We ran HSE06 on orthorhombic Ba₃Ga₂N₄ [Pnna] and found that its magnetic moment per atom is 0.00 μB per atom. We ran r²SCAN on D024 TiPd3 [P63/mmc] and found that its modulus of rigidity is 89 GPa and its modulus of elasticity is 232 GPa. When orthorhombic SrZr₂O₅(011) surface [Pnma] is calculated with r²SCAN, the surface energy σ is 0.93 J/m^2. We ran r²SCAN on kusachiite (Bi₂CuO₄) and found that its E_form is -1.16 eV per atom. We ran r2SCAN+rVV10 on orthorhombic CaRhAs₂(150) surface [Cmcm] and found that its work function φ is 4.21 eV. We ran r2SCAN+U on α-quartz-type FePO₄ [P3₁21] and found that its largest local moment is 3.86 Bohr magnetons, its magnetization is 0.00 T and its magnetic energy difference ΔE = E_other − EFM (lowest-energy other order) is -16 meV per magnetic atom. When FePO4 (Pnma) is measured, the ordered moment is 4.15 μB (for Fe, at 2 K, by neutron diffraction, on a powder). When brownmillerite-type Ca₂Cr₂O₅ is calculated with r2SCAN+U, the magnetic moment per atom is 0.00 μB per atom. We ran HSE06 on monoclinic AgMn₃Cl₈ [C2/m] (remark: without spin-orbit coupling) and found that its HSE06 Fermi surface complexity factor for electrons is 1.1, its HSE06 conduction-band effective mass in the light-mass direction is 1.14 m_e, its HSE06 electron effective mass along the heaviest direction is 11.32 m_e, its assured Fermi surface complexity factor for electrons from HSE06 is 1.1, its assured electron density-of-states effective mass (HSE06) is 2.02 m_e and its HSE06 electron effective mass averaged in the layer plane is 2.11 m_e. When BaCaSn [Pnma] (temperature: 300, mass of: Ca, mass: 128.0) is calculated with Boltzmann equation in r2SCAN, with Ca's mass set to 128, the directionally averaged κL at 300 K from the r2SCAN phonon BTE with one element's mass altered is 1.51 W/m·K, the lattice thermal conductivity along the most conductive direction at 300 K (BTE, r2SCAN, atomic mass of one element changed) is 1.71 W/m·K, the lowest directional κL at 300 K (r2SCAN, phonon BTE, mass of one element altered) is 1.37 W/m·K, the κL,max/κL,min at 300 K (r²SCAN, BTE, mass of one element modified) is 1.26, the r2SCAN BTE isotope-pure κph at T = 300 K, averaged over directions, with one element assigned a different mass is 1.53 W/m·K and the mean fractional linewidth ⟨Γ/ω⟩ at T = 300 K from the phonon BTE (r2SCAN, one element assigned a different mass) is 1.60 %. When AlHf3N2 [P63/mmc] (spin-orbit: if heavy) is calculated with Ziman's formula (on r2SCAN's electron-phonon coupling, with PBEsol's spin-orbit correction), the d ln ρe-ph/dT at T = 300 K (r2SCAN, SOC-corrected where applicable) is 0.406 % per K. We ran r²SCAN on orthorhombic Ti₂NbO(130) surface [Cmmm] and found that its work function φ is 4.41 eV. We ran r²SCAN on pyrite-type PbO₂(111) surface and found that its surface energy σ is 0.86 J/m^2. When Sc3GeS2 [C2/m] is calculated with r²SCAN, the atomic volume is 18.9 Å^3/atom. We ran DD-RSH-CAM with spin-orbit coupling on Al2Te4O11 [P21/c] and found that its calculated E_gap is 5.13 eV. When La2O [P4/mmm] is calculated with r²SCAN, the ρ is 7.05 g cm⁻³, the formation energy with respect to competing phases is 40 meV/atom, the energy of cohesion is 5.57 eV per atom and the density of states at the Fermi level is 0.99 per eV per atom. We ran r2SCAN+rVV10 on orthorhombic KBaPSe₄ [Pnma] and found that its bulk elastic modulus is 20 GPa.